Simulation summary

When MoSTe (R3m, no. 160) (-1% biaxial strain in the (0001) plane) is calculated with GW (G0W0 from r²SCAN), the theoretical min. direct gap is 1.946 eV. When Ca₄Bi₂O (I4/mmm, no. 139) is calculated with r²SCAN0, the theoretical min. direct gap is 2.786 eV. When Pb₂TiZrO₆ (P4mm, no. 99) is calculated with r2SCAN, the theoretical min. direct gap is 2.540 eV. We ran r²SCAN+D3(BJ) on Ga₃Al₂P₃Sb₂ (Imm2, no. 44) (-3% biaxial strain in the (001) plane) and found that its theoretical min. direct gap is 0.538 eV. When Ga₃PAs₂ (Cmc2₁, no. 36) is calculated with r2SCAN, the theoretical min. direct gap is 1.292 eV. When Sn₂HfSiO₈ (Cmmm, no. 65) (on the lattice of Sn2GeSiO8) is calculated with HSE06, the theoretical min. direct gap is 4.932 eV. We ran DD-RSH-CAM on CsRb₂KH₄ (P4/mmm, no. 123) (-1.5% biaxial strain in the (001) plane) and found that its theoretical min. direct gap is 4.881 eV. We ran HSE06 on AgSb₃O₆ (P2/m, no. 10) and found that its theoretical min. direct gap is 2.125 eV and its harmonic mean of the directional hole effective masses is 0.843 m_e. When Ga3Al2As4Sb (R3m) (on the lattice of Ga3Al2P4Sb) is calculated with HSE06, the theoretical min. direct gap is 1.091 eV. When GaBP₂ (P3m1, no. 156) (+0.8% biaxial strain in the (10-10) plane) is calculated with WC, the theoretical min. direct gap is 0.971 eV. We ran HSE06 on ZnSnCl₆ (R3̄, no. 148) and found that its theoretical min. direct gap is 3.152 eV. Experiment gives unstrained CdS (P63mc) a band gap of 2.5 eV. When greenockite (cadmium sulfide) (+0.5% uniaxial strain along [1-100]) is calculated with SCAN0, the theoretical min. direct gap is 3.009 eV.